Simulation summary

At the PBE+U level, RbCa<sub>2</sub>V<sub>3</sub>O<sub>10</sub> (P4/mmm) shows a V/N of 12.8 Å^3/atom.
According to PET-OMAD-S (machine-learned potential), BaCu<sub>2</sub>PBr (I4mm) (remark: without LO-TO splitting) has a highest-frequency Γ mode without LO–TO splitting of 386 1/cm.
At the r²SCAN level, Ta3Nb3CN5 (P4mm) shows a V/N of 10.9 Å^3/atom.
At the GGA-PBE level, ordered ZnS<sub>0.75</sub>Se<sub>0.25</sub> (R3m) (remark: without LO-TO splitting) shows a highest-frequency Γ mode without LO–TO splitting of 321 1/cm.
At the HSE06 level, cadmium telluride (+3% biaxial strain in the (111) plane, other dimensions held) shows a computed minimum direct band gap of 1.134 eV. In the lab, unstrained CdTe (F-43m) shows a band gap of 1.5 eV (bulk).
At the rSCAN level, SnSSe (R3m) shows a computed E<sub>gap</sub> of 0.78 eV. Measurements on SnSSe (alloy, P-3m1) find a band gap of 1.59 eV (nanostructure, diffuse reflectance).
According to GGA-PBE, Cu<sub>2</sub>PbO<sub>2</sub> (C2/c) has an effective mass of electrons of 0.43 mₑ.
At the PET-OMAD-S (machine-learned potential) level, ordered ZnSe<sub>0.75</sub>Te<sub>0.25</sub> (Cm) (+3% uniaxial strain along [010], other dimensions held) shows a strain-induced change in total energy of 6.512 meV per atom and a stress along the uniaxial loading direction (positive for tension) of 2.841 GPa.
At the GGA-PBE level, W<sub>3</sub>CrN<sub>4</sub> (P3m1) (on the lattice of W3MoN4) shows a spin polarisation in the vicinity of the Fermi level of 1.80 %.
According to r²SCAN, TaWC<sub>2</sub> (Pmm2) has a near-Fermi-level density of states (DOS, window half-width ≈ 0.2 eV) of 0.596 states/eV per atom and a mean Fermi speed of 3.762 10⁵ m/s.
According to PBE+D4, ordered InP<sub>0.8</sub>As<sub>0.2</sub> (I-4m2) (+0.75% biaxial strain in the (001) plane) (remark: doubtful: the gap is so narrow that the bands may be inverted) has an effective mass of electrons of 0.03 mₑ.
At the PET-OMat-S+D3(BJ) (machine-learned potential) level, Ga-jadeite (NaGaSi<sub>2</sub>O<sub>6</sub>) (+1.5% uniaxial strain along [010]) shows a V/N of 10.7 Å^3/atom. When unstrained NaGaSi2O6 (C2/c) is measured, the volume is 10.42 Å³/atom (235 K, diffraction).